Simulation summary

BaNi in P63/mmc; PBEsol; bulk modulus: 42 GPa
ordered Sn<sub>0.5</sub>Ge<sub>0.5</sub> in C2/m; r2SCAN; density: 5.530 g/cm³; mean distance to the nearest neighbour: 2.562 Å; lattice constant a: 14.30 Å; lattice constant b: 4.334 Å; lattice constant c: 7.519 Å; β of the conventional cell: 99.67 °
Ti5Ru in Cmmm, +3% uniaxial strain along [100], other dimensions held; PBEsol (remark: without LO-TO splitting); highest zone-center phonon frequency: 245 cm⁻¹
wurtzite indium phosphide, +1.5% [11-20]/[0001] shear strain; PBEsol (remark: without LO-TO splitting); highest zone-center phonon frequency: 329 cm⁻¹ [lab value: unstrained InP (zinc blende (B3), F-43m): highest zone-centre phonon 306.9 cm⁻¹ (confocal micro-Raman)]
V<sub>5</sub>Ge in Cmmm; r2SCAN; density of states within about 0.4 eV of the Fermi level: 0.924 states/eV per atom
Pd<sub>2</sub>CoRhAs<sub>2</sub> in P-4m2; PET-OMat-S (machine-learned potential); lowest optical phonon at the zone centre (negative if imaginary): 57.69 cm⁻¹
AuZr<sub>2</sub>Mg in P4mm; PET-MAD-S 1.6 (machine-learned potential); shear modulus (Hill average): 30.27 GPa; Young's modulus (Hill average): 80.18 GPa; elastic constant C11: 110.5 GPa; elastic constant C12: 42.02 GPa; elastic constant C13: 71.05 GPa; elastic constant C33: 101.4 GPa
InCd<sub>2</sub>AgS<sub>4</sub> in I-42m, P = 1.5 GPa; LDA; volume: 23 Å³ per atom
Al<sub>4</sub>In<sub>3</sub>P<sub>4</sub>As<sub>3</sub> in R3m, P = 2 GPa; r2SCAN; theoretical smallest direct gap: 1.551 eV
hexagonal-diamond germanium, (11-20)-plane biaxial strain: +1.2%; AM05; energy relative to the unstrained cell: 3.183 meV/atom; mean in-plane stress, positive in tension: 1.819 GPa
Ca<sub>2</sub>MgS<sub>3</sub> in Immm; PBEsol; formation energy: -2.0 eV per atom
AgPd<sub>8</sub> in I4/mmm; HSE12s; volume: 15 Å³ per atom
AlGa<sub>2</sub>B<sub>3</sub>N<sub>2</sub>P<sub>4</sub> in Cm; r2SCAN; mean electron effective mass: 0.25 electron masses
TaZnAl2 in P4/mmm; PBEsol (remark: without LO-TO splitting); highest zone-center phonon frequency: 341 cm⁻¹
IrRh in P-6m2; PET-OMAD-S (machine-learned potential); shear modulus (Hill average): 158.7 GPa; Young's modulus (Hill average): 410.6 GPa; elastic constant C11: 596.0 GPa; elastic constant C12: 188.2 GPa; elastic constant C13: 220.5 GPa; elastic constant C33: 535.8 GPa
AgCdYCa in F-43m; HSE06; density of states within about 0.2 eV of the Fermi level: 0.604 states/eV per atom; mean Fermi velocity: 6.171 10⁵ m/s; shear modulus (Hill average): 23.96 GPa; Young's modulus (Hill average): 61.49 GPa; elastic constant C11: 67.43 GPa; elastic constant C12: 37.16 GPa